LiSrGaN2 (C2/m): calculated and measured properties

### Volume
| source | value | notes |
|---|---|---|
| r2SCAN meta-GGA | 12.96 Å³/atom | calculated |
| lab | 13.00 Å³/atom | diffraction |